crystal, space group, system, theory, result, lab value
trigonal Ge₆SSeTe₄, "P3m1, trigonal", -, r²SCAN+rVV10, lattice parameter a 4.068 Å; c 21.18 Å, -
rhombohedral HNiOF, "R3m, rhombohedral", "Pd at the Ni position (PdNi), 1 of 7 replaced", r²SCAN, lattice parameter a 3.113 Å; c 14.12 Å; mean dopant–neighbour distance over the 6 closest atoms 2.204 Å; relative change in volume per atom 2.948 %, -
rhombohedral VTa₆C₇, "R3̄m, rhombohedral", "Nb at the Ta position (Nb_Ta) (site 3 of 3), 4.17% Nb substitution", r²SCAN, lattice parameter a 3.136 Å; c 53.40 Å; mean dopant–neighbour distance over the 6 closest atoms 2.230 Å; relative change in volume per atom 0.070 %, -
trigonal Fe₂Si₃, "P3̄m1, trigonal", "Ru at the Fe position (RuFe), 1 of 18 replaced", r²SCAN, lattice parameter a 3.819 Å; c 4.656 Å; mean dopant–neighbour distance over the 11 closest atoms 2.495 Å; relative change in volume per atom 1.106 %, -
orthorhombic Al₃InSc₂N₆, "Pmm2, orthorhombic", -, r²SCAN, lattice parameter a 3.023 Å; lattice constant b 4.377 Å; c 9.150 Å, -
orthorhombic AuYOSe, "Cmme, orthorhombic", "S at the O position (SO), 1 of 8 replaced", r²SCAN, lattice parameter a 5.699 Å; lattice constant b 5.714 Å; c 9.547 Å; mean dopant–neighbour distance over the 4 closest atoms 2.530 Å; relative change in volume per atom 3.318 %, -
tetragonal ordered In₀.₂₅Ga₀.₅Al₀.₂₅As, "I4̄2m, tetragonal", "S at the As position (SAs), 1 of 16 replaced", r²SCAN, lattice parameter a 5.802 Å; c 11.49 Å; mean dopant–neighbour distance over the 4 closest atoms 2.515 Å; relative change in volume per atom 0.278 %, -
trigonal CoFe₅, "P3̄m1, trigonal", "Zn at the Co position (ZnCo), 12.5% Zn substitution", r²SCAN, lattice parameter a 2.526 Å; c 26.05 Å; relative change in volume per atom 21.47 %, -
tetragonal InRh₂U₂, "P4/mbm, tetragonal", -, GGA-PBEsol, lattice parameter a 7.540 Å; c 3.478 Å; density 13.38 g/cm^3; mean nearest-neighbor separation 2.768 Å; closest atom–atom distance 2.731 Å, a = 7.553 Å (X-ray diffraction)
L12 Fe₃Ge, -, "Sc at the Fe position (ScFe), 1 of 24 replaced", r²SCAN, lattice parameter a 3.691 Å; mean dopant–neighbour distance over the 12 closest atoms 2.697 Å; relative change in volume per atom 2.031 %, -
FeB, Cmcm, "Be substituting for Fe, 1 in 12", r²SCAN, lattice parameter a 2.897 Å; lattice constant b 7.524 Å; c 2.916 Å; mean dopant–neighbour distance over the 7 closest atoms 2.156 Å; relative change in volume per atom -1.350 %, -
monoclinic Cd₂MgSSe₂, "Cm, monoclinic", "Br at the Se position (BrSe) (site 4 of 4), 1 of 12 replaced", r²SCAN, lattice parameter a 15.65 Å; lattice constant b 4.255 Å; c 10.18 Å; mean dopant–neighbour distance over the 4 closest atoms 2.875 Å; relative change in volume per atom 1.886 %, -
monoclinic TiBr₂, "Cm, monoclinic", -, HSE06+D3, lattice parameter a 5.898 Å; lattice constant b 3.405 Å; c 7.056 Å; density 5.068 g/cm^3; mean nearest-neighbor separation 2.584 Å; mean bond length at the Br site for 3-fold coordination 2.584 Å, "TiBr2 (CdI2 type, P-3m1): density = 4.66 g/cm³ (X-ray diffraction)"
orthorhombic Sc₅Si₂Te₂, "Cmce, orthorhombic", -, r²SCAN, lattice parameter a 14.35 Å; lattice constant b 7.316 Å; c 7.331 Å; density 4.628 g/cm^3; mean nearest-neighbor separation 2.795 Å; closest atom–atom distance 2.701 Å, -
trigonal ordered Hf₀.₂₅Zr₀.₇₅SSe, "P3, trigonal", "P at the S position (PS) (next to 1 Hf and 2 Zr), 1 of 12 replaced", r²SCAN+D3(BJ), lattice parameter a 7.418 Å; c 5.995 Å; mean dopant–neighbour distance over the 3 closest atoms 2.534 Å; relative change in volume per atom -0.929 %, -
InAl7P2As6, Pm, "Cd substituting for Al (site 6 of 7), 1 in 14", r²SCAN, lattice parameter a 6.968 Å; lattice constant b 4.022 Å; c 13.43 Å; mean dopant–neighbour distance over the 4 closest atoms 2.612 Å; relative change in volume per atom 1.186 %, -